| formula | space group | system | theory | remark | result | experimental value |
|---|---|---|---|---|---|---|
| In3GaO6 | R3 | +1.2% uniaxial strain along [0001] | PBE | - | strain energy per atom 0.778 meV atom⁻¹; uniaxial stress (tension positive) 2.055 GPa | - |
| ordered CuCl$_{0.5}$I$_{0.5}$ | P3m1, #156 | - | PET-MAD-S 1.6 (machine-learned potential) | without LO-TO splitting | highest Γ-point phonon frequency 237 cm⁻¹ | - |
| iridium cobalt silicide IrCoSi$_2$ | P4/mmm, #123 | - | PBE | without LO-TO splitting | highest Γ-point phonon frequency 432 cm⁻¹ | - |
| InGaPSb | Pmm2, #25 | using the InGaAsSb cell parameters | PBE | - | mean nearest-neighbour (NN) spacing 2.615 Å; average distance from the P site to its 4 nearest neighbors 2.602 Å | - |
| sodium copper iron fluoride Na$_2$CuFeF$_6$ | P2$_1$/c, #14 | - | PBE+U | - | atomic volume 12.6 A^3/atom | - |
| chromium iron cobalt silicide CrFeCo$_6$Si$_8$ | R3, #146 | - | PBEsol | doubtful | electronic density of states near the Fermi level (within about 0.4 eV) 0.714 states/eV per atom; spin polarization near E$_F$ -17.83 % | - |
| TaSi$_3$C$_4$ | P3m1, #156 | - | GFN1-xTB (tight binding) | - | atomic volume 11.9 A^3/atom | - |
| LaRu2Ge2 | I4/mmm | - | PBE | - | crystal density 8.472 g/cc; mean nearest-neighbour (NN) spacing 2.634 Å; unit cell dimension a 4.326 Å; c-axis lattice parameter 10.19 Å; average distance from the Ru site to its 4 nearest neighbors 2.457 Å | a = 4.288, c = 10.133 Å (CeAl2Ga2 type) |
| Ge4SnSiN8 | R3m | +0.5% biaxial strain in the (0001) plane | HSE06+D3(BJ) | - | theoretical bandgap 2.78 eV | - |
| HfSeTe | P2/m, #10 | - | PBE0 | - | theoretical bandgap 0.00 eV | - |
| tetragonal SrTiO3 | I4/mcm | - | PBE+rVV10L+U | - | theoretical bandgap 2.43 eV | band gap = 3.22 eV (perovskite, single crystal, 8 K, photoluminescence) |
| CrFeZnAl intermetallic | P4mm, #99 | - | PBEsol | - | theoretical bandgap 0.00 eV | - |